| Formula | Symmetry | Case | Theory | Remark | Result | lab value |
|---|---|---|---|---|---|---|
| MoWTe4 | C2/m | sheet, 2 layers | r²SCAN+rVV10 | - | calculated E_gap 1.12 eV | - |
| HfWCN(11-20) | P3m1 | 4.5 Å film | LDA | - | density of states within about 0.2 eV of the Fermi energy 0.790 states/eV per atom | - |
| 3R-MoSSe | R3m | sheet, 4 layers | HSE03 | doubtful: the step to a band edge, which was taken from another method's bands, may not hold here | calculated minimum vertical band gap 0.518 eV | - |
| MnCo4Ni3 | P-4m2 | neutral Mn vacancy defect, 32-atom cell, from the pure elements | GGA-PBEsol | - | energy of formation 2.03 eV | - |
| sodium iodide(1 1 0) | Fm-3m | 6.8 Å film | HSEsol | - | calculated E_gap 3.93 eV | bulk NaI (Fm-3m): band gap 5.9 eV (300 K, Tl-activated scintillator) |
| Si2CGe(11-20) | P3m1 | 8.7 Å film | PET-OMAD-S (machine-learned potential) | - | surface energy γ 0.50 J/m² | - |
| Ga2SeS | P-6m2 | neutral Ga vacancy defect (next to 1 Ga and 3 S), 32-atom cell | PBE+D3(BJ) | doubtful: the moment doesn't fit the electron count, so bands are partly filled on this k-mesh | net spin magnetic moment per cell 0.556 μ_B; maximum atom-resolved spin moment 0.036 μ_B | - |
| In3AlP4 | P3m1 | (11-20) surface, 6.1 Å film | HSE06@PBE | - | calculated minimum vertical band gap 1.892 eV | In3AlP4 (alloy, P63mc): band gap 2.05 eV (nanostructure, 300 K, cathodoluminescence) |
| ZrNbC2 | R-3m | Sc substituting for Zr, 25% Sc | r²SCAN | - | cell length a 3.231 Å; length of lattice vector c 15.94 Å; mean dopant–neighbour distance over the 6 closest atoms 2.331 Å; lattice volume change on a per-atom basis -0.611 % | - |
| SbAsF6 | Pm | Si substitutional on As, 1 in 4 | PBE+D3(BJ) | doubtful | maximum atom-resolved spin moment 0.350 μ_B | - |
| WVS2Te2 | P3m1 | Bi substitutional on Te (next to 3 V), 1 in 8 | WC | - | density of states within about 0.4 eV of the Fermi energy 0.354 states/eV per atom; spin polarization ratio near the Fermi energy -20.61 %; net spin magnetic moment per cell 3.86 μ_B; maximum atom-resolved spin moment 1.030 μ_B | - |
| Cu2InGaO4 | P-3m1 | neutral Ga vacancy, 32-atom cell, from the pure elements | LDA | doubtful: it includes the strain energy of another functional's geometry | energy of formation 6.65 eV | - |
| hcp elemental silver | P63/mmc | - | revPBE | - | density of states within about 0.2 eV of the Fermi energy 0.280 states/eV per atom; average Fermi velocity 13.38 10⁵ m/s | - |
| ScZnInO4 | R3m | - | r²SCAN | doubtful: it includes the strain energy of another functional's geometry | ΔE_f -2.43 eV/atom | - |
| actinium nitride | P63mc | Ba substitutional on Ac, 1 in 18 | r²SCAN | - | density of states within about 0.4 eV of the Fermi energy 0.226 states/eV per atom | - |
| ZrTiN2 | P-6m2 | neutral N vacancy defect, 36-atom cell, from the pure elements | GGA-PBEsol | - | energy of formation 3.18 eV | - |
| Cu3Al2 | C2/m | (001) surface, 5.2 Å film | GGA-PBEsol | - | density of states within about 0.2 eV of the Fermi energy 0.337 states/eV per atom | - |
| Bi3SbTe6 | - | neutral Te vacancy defect (site 4 of 6) in a sheet, 20-atom cell | PBEsol+D3(BJ) | - | conduction band minimum below the vacuum level 4.45 eV | - |
| monoclinic hafnia | - | F substitutional on O (4-fold site), 12.5% F | HSE06@PBE | - | calculated largest spacing between adjacent energy levels near the Fermi level 4.543 eV; calculated highest occupied to lowest unoccupied eigenvalue gap 0.880 eV; net spin magnetic moment per cell 1 μ_B; maximum atom-resolved spin moment 0.183 μ_B | undoped HfO2 (P21/c): band gap 5.9 eV |
| Al8P3As5 | Cm | neutral As-on-P antisite (site 2 of 3), 32-atom cell, from the pure elements | PBE+D4 | doubtful: it includes the strain energy of another functional's geometry | energy of formation 0.28 eV | - |
| HfSSe | P21/m | 2D sheet, 2 layers | HSE06@PBE | - | calculated E_gap 1.48 eV | - |
| Bi3SbSeS2Te3 | Cm | - | PBE+D3(BJ) | - | hole conductivity effective mass (directional harmonic mean) 0.225 mₑ; mixing energy relative to Bi3SbS3Te3 and Bi3SbSe3Te3 in the Cm structure -2.407 meV per atom | - |
| rutile (titania) | - | neutral Li at an interstitial site, 24-atom cell | PBE0 | - | calculated highest occupied to lowest unoccupied eigenvalue gap 0.000 eV | - |
| zirconium tribromide | P63/mcm | - | SCAN | - | density of states within about 0.4 eV of the Fermi energy 0.225 states/eV per atom | - |